Calculated properties

CaCuAgIn (space group F4̄3m) by DFT-HSE06 => bulk modulus 57 GPa
KCdBiCl₆ (space group P312) by DFT-HSE06 => bulk modulus 14 GPa
Sc₄Zr₂ZnGaC₂ (space group I4/mmm) by DFT-PBEsol => bulk modulus 118 GPa
SbPO₄ (space group Cmcm) by SevenNet-l3i5 (machine-learned potential) => bulk modulus 39 GPa [experimental value: SbPO4 (monoclinic layered, P21/m): bulk modulus 36 GPa (300 K, high-pressure powder XRD)]
Ba4SeTe3 (space group Pmmm) by MACE-MPA-0 (machine-learned potential) => bulk modulus 31 GPa
Y₂TaVO₈ (space group I4̄m2) by PET-OMAD-S (machine-learned potential) => bulk modulus 134 GPa
SrPt₃In₂ (space group P6/mmm) by rev-vdW-DF2 => bulk modulus 112 GPa
ScRh₃B₂ (space group P6/mmm) by DFT-HSE06 => bulk modulus 242 GPa
Pt₃Pd₃Ge₂Si (space group P6̄) by DFT-PBEsol => bulk modulus 201 GPa
CdAu₂Sn (space group Fm3̄m) by PET-OMat-S (machine-learned potential) => bulk modulus 69 GPa
HfTi₂Ru (space group P4/mmm) by PET-OMat-S (machine-learned potential) => bulk modulus 132 GPa
SrLa₂SnO₆ (space group R3) by DFT-PBEsol => bulk modulus 105 GPa
Ba₂Cr₂OSe₂F₂ (space group I4/mmm) by DFT-PBEsol (remark: not the ground state) => bulk modulus 63 GPa
Ag₅Cu (space group P3̄m1) by DFT-PBEsol => bulk modulus 124 GPa
YCuOS (space group R-3m) by MACE-MPA-0 (machine-learned potential) => bulk modulus 90 GPa
Pd₄GeSi (space group P4mm) by DFT-HSE06 => bulk modulus 168 GPa